AlB3N4 (Imm2), at 0.5 GPa; PBE+D3(BJ); a-axis length: 2.636 Å; unit-cell edge length b: 13.04 Å; unit cell dimension c: 4.703 Å; crystal density: 2.370 g cm⁻³; ⟨d_NN⟩: 1.499 Å; shortest center-to-vertex distance in the B coordination polyhedron: 1.366 Å
LaBa2SbO6 (R-3, rhombohedral), +1% biaxial strain parallel to (0001); PBE; a-axis length: 6.247 Å; unit cell dimension c: 14.81 Å; crystal density: 6.281 g cm⁻³; ⟨d_NN⟩: 2.223 Å; shortest center-to-vertex distance in the Ba coordination polyhedron: 2.797 Å; longest Ba–neighbour distance in the first coordination sphere: 2.797 Å
ordered PtGe0.25Si0.75 (Pm, monoclinic), -1% biaxial strain parallel to (001); PBE; a-axis length: 5.652 Å; unit-cell edge length b: 3.615 Å; unit cell dimension c: 6.109 Å; crystal density: 12.47 g cm⁻³; ⟨d_NN⟩: 2.444 Å; shortest center-to-vertex distance in the Pt coordination polyhedron: 2.415 Å
Ru2ThGe2 (I4/mmm, tetragonal), +0.8% [110] uniaxial strain; r2SCAN; a-axis length: 4.301 Å; unit cell dimension c: 9.893 Å; crystal density: 10.52 g cm⁻³; ⟨d_NN⟩: 2.614 Å; shortest center-to-vertex distance in the Ge coordination polyhedron: 2.448 Å; longest Ge–neighbour distance in the first coordination sphere: 2.609 Å
AlHgSc6C2 (P4/mmm, tetragonal), -1.5% biaxial strain parallel to (001); PBEsol; a-axis length: 4.394 Å; unit cell dimension c: 9.053 Å; crystal density: 4.953 g cm⁻³; ⟨d_NN⟩: 2.392 Å; shortest center-to-vertex distance in the Hg coordination polyhedron: 3.107 Å; longest Hg–neighbour distance in the first coordination sphere: 3.172 Å
AlBN2 (P3m1, trigonal), P = 2 GPa; rev-vdW-DF2; a-axis length: 2.778 Å; unit cell dimension c: 13.95 Å; crystal density: 3.516 g cm⁻³; ⟨d_NN⟩: 1.666 Å; shortest center-to-vertex distance in the Al coordination polyhedron: 1.801 Å; longest Al–neighbour distance in the first coordination sphere: 1.880 Å
ordered GaTe0.5Se0.5 (P-3m1, trigonal); PBE+D3(BJ); a-axis length: 3.934 Å; unit cell dimension c: 16.26 Å; crystal density: 5.274 g cm⁻³; ⟨d_NN⟩: 2.517 Å; shortest center-to-vertex distance in the Se coordination polyhedron: 2.527 Å; longest Se–neighbour distance in the first coordination sphere: 2.527 Å
MoSi3C4 (Cm); PBE; a-axis length: 20.83 Å; unit-cell edge length b: 3.151 Å; unit cell dimension c: 5.524 Å; crystal density: 4.227 g cm⁻³; ⟨d_NN⟩: 1.910 Å; lattice angle β of the conventional cell: 98.44 degrees
Mn3Pr2Ge (Ama2, orthorhombic); PBE; a-axis length: 8.908 Å; unit-cell edge length b: 9.568 Å; unit cell dimension c: 5.461 Å
rhombohedral Cr2S3 (R-3); PBE; a-axis length: 5.919 Å; unit cell dimension c: 16.66 Å; crystal density: 3.946 g cm⁻³; ⟨d_NN⟩: 2.383 Å; vs observed: a = 5.939, c = 16.65 Å (rhombohedral), density 3.77 g/cm³ (rhombohedral)
LiNiAl2 (Fm-3m), at 4 GPa; PBE; a-axis length: 5.818 Å; crystal density: 4.034 g cm⁻³; ⟨d_NN⟩: 2.519 Å; shortest center-to-vertex distance in the Ni coordination polyhedron: 2.519 Å; longest Ni–neighbour distance in the first coordination sphere: 2.519 Å; (V − V_0)/V_0: -3.518 %
SnSb2Te4 (R-3m); rev-vdW-DF2; a-axis length: 4.367 Å; unit cell dimension c: 41.50 Å; crystal density: 6.343 g cm⁻³; ⟨d_NN⟩: 3.084 Å; shortest center-to-vertex distance in the Te coordination polyhedron: 3.030 Å; longest Te–neighbour distance in the first coordination sphere: 3.202 Å; vs observed: a = 4.31, c = 41.7 Å (hR7, electron diffraction), density 6.493 g/cm³ (trigonal, calculated from lattice parameters)
cubic SnMg2, P = 4 GPa; r2SCAN; a-axis length: 6.587 Å; crystal density: 3.889 g cm⁻³; ⟨d_NN⟩: 2.852 Å; shortest center-to-vertex distance in the Sn coordination polyhedron: 2.852 Å; longest Sn–neighbour distance in the first coordination sphere: 2.852 Å; (V − V_0)/V_0: -7.085 %; vs observed: SnMg2 (antifluorite, Fm-3m) at ambient pressure: density 3.53 g/cm³; SnMg2 (fluorite type (C1), Fm-3m) at ambient pressure: a = 6.777 Å
Ni2HfSi2 (I4/mmm, tetragonal), -2% [001] uniaxial strain; PBEsol; a-axis length: 3.742 Å; unit cell dimension c: 9.412 Å; crystal density: 8.873 g cm⁻³; ⟨d_NN⟩: 2.361 Å; shortest center-to-vertex distance in the Ni coordination polyhedron: 2.231 Å; longest Ni–neighbour distance in the first coordination sphere: 2.231 Å
ordered Mo0.5W0.5Ru2Co (P-6m2, hexagonal), +1% biaxial strain parallel to (0001); PBE; a-axis length: 2.760 Å; unit cell dimension c: 16.89 Å; crystal density: 11.95 g cm⁻³; ⟨d_NN⟩: 2.609 Å; shortest center-to-vertex distance in the Co coordination polyhedron: 2.572 Å; longest Co–neighbour distance in the first coordination sphere: 2.760 Å
VTi2CN2 (P-3m1, trigonal), +1.6% [0001] uniaxial strain; PBE (remark: doubtful); a-axis length: 2.982 Å; unit cell dimension c: 7.442 Å; crystal density: 5.408 g cm⁻³; ⟨d_NN⟩: 2.114 Å; shortest center-to-vertex distance in the Ti coordination polyhedron: 2.136 Å; longest Ti–neighbour distance in the first coordination sphere: 2.140 Å
SnZnO2 (P4/nmm); rev-vdW-DF2; a-axis length: 3.886 Å; unit cell dimension c: 8.007 Å; crystal density: 5.936 g cm⁻³; ⟨d_NN⟩: 2.079 Å
ordered InAs0.25Sb0.75 (P-4m2, tetragonal); PBEsol; a-axis length: 4.537 Å; unit cell dimension c: 12.82 Å; crystal density: 5.662 g cm⁻³; ⟨d_NN⟩: 2.763 Å
51R-SiC; PBEsol; a-axis length: 3.079 Å; unit cell dimension c: 128.4 Å; crystal density: 3.221 g cm⁻³; ⟨d_NN⟩: 1.885 Å; d_min(Si–any atom): 1.884 Å; vs observed: a = 3.08, c = 129 Å (51R), density 3.218 g/cm³ (51R, 300 K)
brannerite-type Ti2ThO6, +2% [001] uniaxial strain; r2SCAN; a-axis length: 9.875 Å; unit-cell edge length b: 3.801 Å; unit cell dimension c: 7.190 Å; crystal density: 6.000 g cm⁻³; ⟨d_NN⟩: 1.941 Å; shortest center-to-vertex distance in the Th coordination polyhedron: 2.325 Å; vs observed: Ti2ThO6 (C2/m): a = 9.822, b = 3.824, c = 7.036 Å (on the paper's own axes); unstrained Ti2ThO6 (β, brannerite, C2/m): density 6 g/cm³ (single crystal, directly measured)
ordered MoSSe0.5Te0.5 (P3m1, trigonal); PBE+D3(BJ); a-axis length: 3.262 Å; unit cell dimension c: 12.56 Å; crystal density: 6.638 g cm⁻³; ⟨d_NN⟩: 2.479 Å
Cu2SiP2Cl2 (Fmm2, orthorhombic); PBE+D3(BJ); a-axis length: 5.583 Å; unit-cell edge length b: 8.543 Å; unit cell dimension c: 12.29 Å; crystal density: 3.263 g cm⁻³; ⟨d_NN⟩: 2.150 Å
cubic BaTiO3 (Pm-3m); PBE; a-axis length: 4.033 Å; crystal density: 5.902 g cm⁻³; ⟨d_NN⟩: 2.184 Å; vs observed: a = 4.031 Å (cubic), density 6.02 g/cm³ (cubic)
FeCd2GeO5 (P4/nmm, tetragonal); PBE+U; a-axis length: 6.899 Å; unit cell dimension c: 5.121 Å
SrGeO3 (R32), at 10 GPa; PBE; a-axis length: 5.640 Å; unit cell dimension c: 13.36 Å; crystal density: 5.636 g cm⁻³; ⟨d_NN⟩: 2.013 Å; shortest center-to-vertex distance in the O coordination polyhedron: 1.931 Å; longest O–neighbour distance in the first coordination sphere: 1.982 Å; vs observed: SrGeO3 (triclinic, P-1) at ambient pressure: density 4.47 g/cm³ (direct density measurement)
TiIr3O8 (C2/m), at 5 GPa; PBEsol; a-axis length: 8.954 Å; unit-cell edge length b: 6.167 Å; unit cell dimension c: 4.492 Å; crystal density: 10.07 g cm⁻³; ⟨d_NN⟩: 1.942 Å; shortest center-to-vertex distance in the Ir coordination polyhedron: 1.938 Å
HfSiC2 (R3m, rhombohedral), +2% biaxial strain parallel to (0001); PBEsol; a-axis length: 3.347 Å; unit cell dimension c: 16.50 Å; crystal density: 7.176 g cm⁻³; ⟨d_NN⟩: 1.975 Å; shortest center-to-vertex distance in the Hf coordination polyhedron: 2.108 Å; longest Hf–neighbour distance in the first coordination sphere: 2.196 Å
V2Ti5C2N5 (R3m, rhombohedral), -3% biaxial strain parallel to (0001); PBE; a-axis length: 2.907 Å; unit cell dimension c: 52.27 Å; crystal density: 5.670 g cm⁻³; ⟨d_NN⟩: 2.078 Å; shortest center-to-vertex distance in the N coordination polyhedron: 2.064 Å; longest N–neighbour distance in the first coordination sphere: 2.127 Å
Ga2Al2P3As (Amm2); PBE; a-axis length: 3.935 Å; unit-cell edge length b: 7.872 Å; unit cell dimension c: 11.12 Å; crystal density: 3.483 g cm⁻³; ⟨d_NN⟩: 2.395 Å
CuIrMn2 (Pmmm, orthorhombic); PBE; a-axis length: 2.724 Å; unit-cell edge length b: 3.667 Å; unit cell dimension c: 5.250 Å; crystal density: 11.57 g cm⁻³; ⟨d_NN⟩: 2.601 Å; shortest center-to-vertex distance in the Mn coordination polyhedron: 2.578 Å
Co2NiRuSi8 (Pmm2); PBE; a-axis length: 3.806 Å; unit-cell edge length b: 5.533 Å; unit cell dimension c: 7.698 Å; crystal density: 5.144 g cm⁻³; ⟨d_NN⟩: 2.329 Å
TaFeP2I2 (P-6m2, hexagonal), +0.8% biaxial strain parallel to (0001); PBE+D3(BJ); a-axis length: 3.458 Å; unit cell dimension c: 11.99 Å; crystal density: 7.392 g cm⁻³; ⟨d_NN⟩: 2.541 Å; shortest center-to-vertex distance in the Fe coordination polyhedron: 2.289 Å; longest Fe–neighbour distance in the first coordination sphere: 2.289 Å